{"formula": "24R-SiC", "sg": "R3m", "case": "-1.2% uniaxial strain along [1-100]", "xc": "PBE", "average lateral strain [%]": 0.177}
{"formula": "Nb₃Ta₃Br₁₆", "sg": "Cm, No. 8", "case": "(001)-plane biaxial strain: +1%, cell clamped out of plane", "xc": "PBE+D3(BJ)", "mean distance to the closest neighbouring atom [Å]": 2.622, "shortest Nb–neighbor distance in the first coordination shell [Å]": 2.569, "longest Nb–X distance (X = first-shell neighbor) [Å]": 2.869}
{"formula": "AuNa₂", "sg": "I4/mcm, No. 140", "experiment": "volume = 25.31 Å³/atom (diffraction)", "xc": "MACE-MPA-0 (machine-learned potential)", "average volume per atom [Å³ per atom]": 26.0}
{"formula": "Ti3AlN4", "sg": "Pm-3m", "case": "on the lattice of Sc3AlN4", "xc": "LAK", "N(E) within ~0.2 eV of EF [states/eV per atom]": 0.456, "maximum atom-resolved spin moment [μ_B]": 0.000}
{"formula": "Ba2LaNbO6", "sg": "C2/m", "experiment": "volume = 15.61 Å³/atom (300 K, diffraction)", "xc": "r2SCAN+rVV10", "average volume per atom [Å³ per atom]": 16.0}
{"formula": "SnSiO₄", "sg": "Pmma, No. 51", "xc": "HSE06@PBE", "calculated E_gap [eV]": 4.24}
{"formula": "GaIn₄P₄As", "sg": "Cm, No. 8", "case": "+2% equibiaxial strain in (001)", "xc": "PBEsol", "longest As–X distance (X = first-shell neighbor) [Å]": 2.642, "εzz (z normal to the (001) plane) [%]": -2.014}
{"formula": "Mo₃W", "sg": "C2/m, No. 12", "case": "(010)-plane biaxial strain: -1.5%, cell clamped out of plane", "xc": "PET-OMat-S (machine-learned potential)", "E_strained − E_unstrained [meV/atom]": 13.87, "mean in-plane stress σ∥ (positive = tensile) [GPa]": -9.718}
{"formula": "BiCuCe", "sg": "F-43m, No. 216", "xc": "PBE", "mass per unit volume [g/cm³]": 8.879, "mean distance to the closest neighbouring atom [Å]": 2.926, "cell parameter a [Å]": 6.758, "mean distance between the copper site and the 8 closest atoms [Å]": 2.926}
{"formula": "rutile-type ZrO₂", "sg": "P4₂/mnm, No. 136", "xc": "rigid-ion Morse (force field)", "frequency of the lowest Γ-point optical mode (negative values denote imaginary frequencies) [cm⁻¹]": 145.4}
{"formula": "PbSrAsI", "sg": "Pmm2, No. 25", "case": "at 1.5 gigapascals", "xc": "PBEsol", "average volume per atom [Å³ per atom]": 41.7}
{"formula": "CrLi₈O₆", "sg": "R-3, No. 148", "xc": "PBEsol", "maximum atom-resolved spin moment [μ_B]": 1.946}
{"formula": "fluorite-type CrH₂", "xc": "SevenNet-l3i5 (machine-learned potential)", "remark": "not the ground state", "polycrystalline P-wave velocity [km s⁻¹]": 7.706, "aggregate shear-wave velocity VS [km s⁻¹]": 3.660, "elastic-constant Debye temperature TD [K]": 683.2}
{"formula": "Mo₂TiReTe₈", "sg": "Pmm2, No. 25", "case": "shear strain of +2.25% between the [100] and [010] directions", "xc": "rVV10", "mean distance to the closest neighbouring atom [Å]": 2.757, "shortest Re–neighbor distance in the first coordination shell [Å]": 2.737, "longest Re–X distance (X = first-shell neighbor) [Å]": 2.750}
{"formula": "GeBi₄Te₇", "sg": "P-3m1, No. 164", "xc": "rev-vdW-DF2", "hole effective mass mh* harmonically averaged over directions [mₑ]": 0.085}
{"formula": "Ni₂NbSc", "sg": "Pm, No. 6", "case": "uniaxial [100] strain of -2.4%", "xc": "PBE", "N(E) within ~0.2 eV of EF [states/eV per atom]": 0.727, "mean Fermi velocity ⟨vF⟩ [10⁵ m/s]": 2.181}
{"formula": "Ti₂N₂O", "sg": "Cc, No. 9", "xc": "PBEsol", "average volume per atom [Å³ per atom]": 10.3}
{"formula": "Lu3ScN", "sg": "Pm-3m", "case": "at 1.5 GPa", "xc": "WC", "N(E) within ~0.2 eV of EF [states/eV per atom]": 1.216}
{"formula": "GeBi₂S₄", "case": "2D form, in the GeBi₂Se₄ lattice", "xc": "PBEsol", "N(E) within ~0.2 eV of EF [states/eV per atom]": 0.244}
{"formula": "InAlAsSb", "sg": "Pmm2", "case": "+3.6% uniaxial strain along [001], other dimensions held", "xc": "PBEsol", "remark": "without LO-TO splitting", "highest phonon wavenumber at q = 0 (without LO–TO splitting) [cm⁻¹]": 315}
{"formula": "Hf2Ti3CN4", "sg": "R-3m", "xc": "r2SCAN", "average volume per atom [Å³ per atom]": 10.5}
{"formula": "Si₂CGe", "sg": "Cm, No. 8", "xc": "PET-MAD-S 1.6 (machine-learned potential)", "formation enthalpy [eV atom⁻¹]": 0.30}
{"formula": "YSc2In2N5", "sg": "R3m", "xc": "PET-MAD-S 1.6 (machine-learned potential)", "frequency of the lowest Γ-point optical mode (negative values denote imaginary frequencies) [cm⁻¹]": 82.54}
{"formula": "Ag₃Ru₃Mo₂", "sg": "Amm2, No. 38", "xc": "PBEsol", "longest Ru–X distance (X = first-shell neighbor) [Å]": 3.117}